Compound & Space group & System & observed & Functional & Remark & Result \\
\hline
SiSn & Pm-3m & - & - & PET-MAD-S 1.6 (machine-learned potential) & - & enthalpy of formation 0.68 eV per atom \\
ZrSnPb$_{2}$O$_{6}$ & P4/mmm, No. 123 & - & - & revTPSS & doubtful: it includes the strain energy of another functional's geometry & enthalpy of formation -1.96 eV per atom \\
thiospinel zinc thiochromite & - & - & - & r2SCAN+rVV10 & - & electron band mass 0.31 m0 \\
ZnCdMgO$_{3}$ & P2$_{1}$, No. 4 & +3% (001) biaxial strain & - & vdW-DF-C09 & doubtful & m$_{h}$* (harmonic average over directions) 1.512 m0 \\
AlGa$_{3}$InP$_{5}$ & R3m, No. 160 & - & - & PET-OMat-S (machine-learned potential) & - & lowest q = 0 optical phonon frequency ν$_{opt}$ (minus sign if imaginary) 46.94 cm⁻¹ \\
hafnium disulfide & - & two-dimensional structure & - & r2SCAN meta-GGA & - & lowest q = 0 optical phonon frequency ν$_{opt}$ (minus sign if imaginary) 155.1 cm⁻¹ \\
AlGaTi$_{2}$ & Cmmm, No. 65 & - & - & r2SCAN meta-GGA & - & near-Fermi-level density of states (DOS, window half-width ≈ 0.2 eV) 0.719 states/eV per atom; mean Fermi velocity ⟨v$_{F}$⟩ 3.688 10⁵ m/s \\
GeSi2O6 & C222 & at 4 GPa & - & HSE03 & - & calculated minimum vertical band gap 6.098 eV \\
Zn$_{3}$MgO$_{4}$ & I$\bar{4}$2m, No. 121 & +3% (100) biaxial strain & Zn3MgO4 (alloy, P63mc): band gap 3.83 eV (film, optical absorption) & DFT (PBE) & - & calculated energy band gap 1.16 eV \\
AlGa$_{2}$SbAs$_{2}$ & P3m1, No. 156 & uniaxial strain ∥ [11$\bar{2}$0]: -3%, transverse dimensions constant & - & DFT (PBEsol) & - & ΔE vs. the undeformed cell 8.147 meV atom⁻¹; σ (uniaxial, tension positive) -3.578 GPa \\
AlGaB$_{2}$N$_{4}$ & P3m1, No. 156 & - & - & rev-vdW-DF2 & - & a 2.751 Å; unit-cell edge length c 12.88 Å; density 3.430 g/cc; mean nearest-neighbour distance 1.691 Å; shortest center-to-vertex distance in the N coordination polyhedron 1.589 Å; longest N–neighbour distance in the first coordination sphere 1.829 Å \\
HfO2 & P42/nmc & at 8 GPa & HfO2 (phase not stated) at ambient pressure: density 10.108 g/cm³ (X-ray diffraction) & DFT (PBE) & - & a 3.567 Å; unit-cell edge length c 5.154 Å; density 10.66 g/cc; mean nearest-neighbour distance 2.067 Å; smallest separation between any hafnium atom and another atom 2.067 Å \\
calcium ferrite & I4$_{1}$/amd, No. 141 & - & CaFe2O4 (Pnma): ordered moment 4 μB (for Fe, 4.2 K) & AM05 & - & highest spin moment of any atom 3.447 Bohr magnetons \\
Ba3GeO5 & I4/mcm & +1.5% biaxial strain in the (001) plane & unstrained Ba3GeO5 (tetragonal): density 5.79 g/cm³ & DFT (PBE) & - & a 7.521 Å; unit-cell edge length c 11.58 Å; density 5.726 g/cc; mean nearest-neighbour distance 2.208 Å; shortest center-to-vertex distance in the Ba coordination polyhedron 2.653 Å; longest Ba–neighbour distance in the first coordination sphere 3.128 Å \\
silver bifluoride & R$\bar{3}$m, No. 166 & - & - & DFT (PBE) & - & average volume per atom 15.0 Å³/atom \\
Al$_{3}$CuAg & P3m1, No. 156 & - & - & PET-OMat-S (machine-learned potential) & without LO-TO splitting & ω$_{max}$(Γ) 320 cm⁻¹ \\
potassium trivanadate & P2$_{1}$/m, No. 11 & - & - & r2SCAN meta-GGA & - & highest spin moment of any atom 0.000 Bohr magnetons \\
SnSi5C6 & R3 & +1.6% biaxial strain in the (0001) plane, other dimensions held & - & PBE+D3(BJ) & - & calculated energy band gap 2.72 eV \\
MnMg$_{7}$As$_{4}$ & P$\bar{4}$2m, No. 111 & at 3 GPa & - & SevenNet-0 (machine-learned potential) & doubtful: it relaxed to a cell whose proportions differ from the given one's by over 8% & average volume per atom 21.2 Å³/atom \\
NbBiN$_{2}$Cl$_{2}$ & Cmmm, No. 65 & - & - & DFT (PBE) & - & enthalpy of formation -0.36 eV per atom \\
Ge$_{3}$C & P6$_{3}$mc, No. 186 & - & - & DFT (PBE) & - & average volume per atom 17.8 Å³/atom \\
AgSbV2O6 & R3 & - & - & optB88-vdW & - & magnetic moment per atom 0.20 μB per atom \\
InGaN$_{2}$ & P$\bar{6}$m2, No. 187 & - & In0.5Ga0.5N (alloy, wurtzite, P63mc): band gap 1.75 eV (film, 295 K, optical absorption) & DFT (PBE) & - & calculated energy band gap 0.00 eV \\
Li2TaNbO6 & P4/mmm & - & - & DFT (PBEsol) & doubtful & electron band mass 0.40 m0 \\